DFT results

formula & symmetry & system & lab value & method & calculated band gap [eV] \\
\hline
3R-MoSSe & - & ultrathin sheet, thickness of 2 layers & MoSSe (P3m1): optical gap 1.78 eV (film, 1 layer, 0 K, photoluminescence of the neutral exciton) & DFT-HSE06 & 1.44 \\
SnSe$_2$ (stannic selenide) & Fd$\bar{3}$m, No. 227 & - & SnSe2 (P-3m1): band gap 1.0 eV & SCAN & 0.56 \\
Co$_2$NiCl$_5$Br & Cm, No. 8 & - & - & DFT-PBEsol & 0.00 \\
β-mercury(II) sulfide & F$\bar{4}$3m, No. 216 & - & HgS (F-43m): optical gap 0.54 eV (film, absorption edge from transmission and reflection) & WC & 0.00 \\
ScSbSTe2 & Cm & sheet, 1 layer & - & DFT (LDA) & 0.28 \\
Ge$_5$SiAsP$_5$ & Cm, No. 8 & ultrathin sheet, thickness of 2 layers & - & r2SCAN+D3(BJ) & 1.31 \\
CdZnSeTe(11$\bar{2}$0) & P3m1, No. 156 & film thickness 6.4 Å & - & DFT-PBEsol & 1.82 \\
LiCoO2 & P4/mmm & (110) surface, 8.3 Å film & - & WC & 0.00 \\
InGa$_2$As$_3$(110) & Cmc2$_1$, No. 36 & film thickness 8.0 Å & - & DFT-PBEsol & 1.30 \\
Cu$_2$WS$_2$Se$_2$ & Fmm2, No. 42 & ultrathin sheet, layer count 1 & - & rSCAN & 1.54 \\
Si$_2$N$_2$O (disilicon dinitride oxide) & - & film with its surfaces parallel to the (110) planes, thickness ~9 Å, Sb replacing the outermost N atoms & - & HSE06@PBE & 1.20 \\
rock-salt titanium(IV) carbide(110) & - & film thickness 10.7 Å & - & DFT-PBEsol & 0.00 \\
BN (boron nitride) & Fmm2, No. 42 & ultrathin sheet, thickness of 3 layers & BN (hexagonal, trilayer, P63/mmc): band gap 6.2 eV (few layers, doped, 3 layers, 4.7 K, scanning tunnelling spectroscopy) & rev-vdW-DF2 & 3.80 \\
GaAl$_2$As$_3$(11$\bar{2}$0) & P3m1, No. 156 & film thickness 8.0 Å & - & HSE06@PBE & 1.71 \\
epsilon-lutetium sesquisulfide(0001) & - & film thickness 6.0 Å & bulk Lu2S3 (R-3c): band gap 3.44 eV (295 K, optical absorption edge) & DFT (LDA) & 1.71 \\
CaF2-type AuIn$_2$(111) & - & film thickness 3.9 Å & bulk AuIn2 (Fm-3m): band gap 0 eV (a metal, no gap) & DFT-PBE & 0.00 \\